We ran r²SCAN+rVV10 on Cu4IrNiAl6 [P4mm] and found that its DOS near E_F (about ±0.4 eV) is 0.237 states/eV per atom.
As measured, C30H18 (C2/c) has a = 22.866, b = 5.357, c = 16.93 Å (296 K, X-ray diffraction, on the paper's own axes). When C30H18 [C2/c] (at 6 GPa) is calculated with HSE06+D3, the cell parameter a is 20.46 Å, the unit cell dimension b is 4.964 Å, the lattice parameter c is 15.48 Å, the D_calc is 1.602 g/cm^3, the average nearest-neighbor distance is 1.142 Å and the min. H–1NN distance is 1.076 Å.
When Sc2PdRh [P4/mmm] is calculated with PET-OMat-S (machine-learned potential), the Voigt–Reuss–Hill shear modulus is 46.92 GPa, the Young's modulus E in the Hill approximation is 124.7 GPa, the c11 is 187.4 GPa, the c12 is 84.13 GPa, the c13 is 95.08 GPa and the c33 is 170.2 GPa.
We ran SevenNet-l3i5 (machine-learned potential) on Pt3Au3NiSn [Amm2] and found that its E_form is -0.09 eV/atom.
When AgAlSe2 (chalcopyrite, I-42d) is measured, the refractive index is 2.47. We ran hybrid DFT (HSE06) on AgAlSe2 [P-4m2] and found that its onset of the high-absorption region (α ≥ 10/μm) is 3.802 eV, its power reflection coefficient at 589 nm is 19.15 %, its index of refraction at 589 nm is 2.549, its extinction coefficient κ (λ = 589 nm) is 0.122, its index of refraction at 193 nm is 2.346 and its extinction coefficient κ (λ = 193 nm) is 1.548.
We ran r²SCAN+rVV10 on ZrNbSe4 [P2/m] (+3% uniaxial strain along [001], other dimensions held) and found that its theoretical energy gap is 0.00 eV.
In the lab, BiFeO3 (perovskite) shows a saturation moment per atom of 0.01 μB (in a saturating field, 5 K, weak ferromagnetism of canted antiferromagnet, epitaxial film, SQUID magnetometry). We ran DFT (PBEsol) on R-phase BiFeO3 (+1.8% shear strain between [1-100] and [11-20]) and found that its magnetic moment is 0.00 μB per atom.
When TiVPtSe6 [Cm] is calculated with HSE06+D3(BJ), the theoretical energy gap is 0.00 eV.
We ran PET-OMat-S (machine-learned potential) on B7As3Sb4 [R3] (-2.4% biaxial strain in the (0001) plane) and found that its volume per atom is 15.7 Å^3/atom.
When tetragonal BiOBr [P4/nmm] (-4.5% biaxial strain in the (001) plane, other dimensions held) is calculated with DFT-LDA, the electron effective mass m* is 0.38 m₀.
When V2Se3 [R-3c] is calculated with HSE03, the theoretical energy gap is 0.00 eV.
We ran DFT (PBEsol) on Sc3Ag3VTe8 [R-3m] (at 6 GPa) and found that its DOS near E_F (about ±0.4 eV) is 0.393 states/eV per atom, its spin polarization near E_F is 43.35 % and its largest local magnetic moment (spin contribution) is 1.789 μ_B.
We ran DFT (PBEsol) on K4InBrCl4 [Cm] (+2.4% biaxial strain in the (001) plane) (remark: doubtful) and found that its electron effective mass m* is 0.65 m₀.
When Ni3Al5 [C2/m] is calculated with EAM (force field), the volume per atom is 12.8 Å^3/atom.
When FeNb2S6 [Cm] (+1.6% uniaxial strain along [010]) is calculated with HSE06+D3, the cell parameter a is 5.496 Å, the unit cell dimension b is 9.732 Å, the lattice parameter c is 6.411 Å, the D_calc is 4.389 g/cm^3, the average nearest-neighbor distance is 2.327 Å and the min. Fe–1NN distance is 2.293 Å.
We ran MACE-MPA-0 (machine-learned potential) on Ta3Nb4 [I4/mmm] (remark: without LO-TO splitting) and found that its highest phonon wavenumber at q = 0 (without LO–TO splitting) is 195 cm^-1.